Computed values

Compound & Space group & System & Theory & Remark & Result & observed \\
\hline
gallium telluride (Ga$_2$Te$_3$) & I4$_1$md & -0.75% equibiaxial strain in (001) & r2SCAN & - & cell volume per atom 35.3 Å³ per atom & - \\
potassium niobium ruthenium oxide (K$_2$NbRuO$_6$) & Fm$\bar{3}$m & - & LDA & doubtful: it includes the strain energy of another functional's geometry & ΔE$_f$ -2.26 eV/atom & - \\
hafnium niobium carbide (HfNbC$_2$) & P$\bar{6}$m2 & - & HSE06 & - & theoretical E$_g$ 0.00 eV & - \\
L12 Ni3Co & Pm-3m & - & vdW-DF2 & - & density of states within about 0.4 eV of the Fermi energy 1.368 states/eV per atom; spin polarization ratio near the Fermi energy -75.83 %; largest single-site spin moment (m$_{max}$) 1.646 μ_B & Ni3Co (alloy, Fm-3m): ordered moment = 1.9 μB (for Co, neutron diffuse scattering) \\
HfGe2 & Cmcm & -3% biaxial strain in the (010) plane & r2SCAN & - & density of states within about 0.2 eV of the Fermi energy 0.298 states/eV per atom; E(ε) − E(0) 26.52 meV/atom; direction-averaged in-plane stress σ$_{ip}$ (positive for tension) -8.287 GPa & - \\
MgCdSi2S6 & R3 & - & r2SCAN & - & electron band mass 0.52 m_0 & - \\
V4CN3 & Pmm2 & - & LAK & - & density of states within about 0.2 eV of the Fermi energy 0.602 states/eV per atom & - \\
TaMoAu intermetallic & Cmmm & - & PBEsol & - & density of states within about 0.4 eV of the Fermi energy 0.664 states/eV per atom; modulus of rigidity (Hill average) 63.21 GPa; VRH Young's modulus 173.8 GPa; highest Γ-point phonon frequency of the simulation cell 232.6 1/cm; ν$_H$ 0.374; longitudinal sound velocity v$_l$ (polycrystalline) 4.441 km s⁻¹ & - \\
In$_4$Ga$_2$P$_3$As$_3$ & P3m1 & under 3 GPa & HSE06 & - & theoretical E$_g$ 0.97 eV & - \\
Hf1 S6 Ti1 Zr1 & P3m1 & +1.5% strain along [11$\bar{2}$0], no Poisson relaxation & rVV10 & without LO-TO splitting & maximum zone-center phonon frequency (no LO-TO splitting) 341 1/cm & - \\
NbNiSn intermetallic & F$\bar{4}$3m & - & LDA & - & bulk elastic modulus 169 GPa & - \\
scandium gallium aluminum nitride (ScGaAl$_3$N$_5$) & Imm2 & - & r2SCAN & - & cell volume per atom 11.4 Å³ per atom & - \\